First-principles data

| Crystal | Symmetry | System | Method | Result | measured |
|---|---|---|---|---|---|
| TiNbSi | I4mm | - | PBEsol | formation energy -0.50 eV per atom | - |
| full-Heusler Co2FeAl | - | under biaxial strain of -2% in the (001) plane | LDA | magnetic moment 1.18 μB per atom | unstrained Co2FeAl (Fm-3m): saturation moment per atom 1.35 μB (polycrystal, 4.2 K, SQUID magnetometry) |
| B20 PdGa | - | keeping the PdAl lattice | r2SCAN | calculated band gap 0.00 eV | - |
| As2SeSCl2 | Pm | - | rVV10 | highest zone-centre vibration of the computed cell 298.5 cm⁻¹ | - |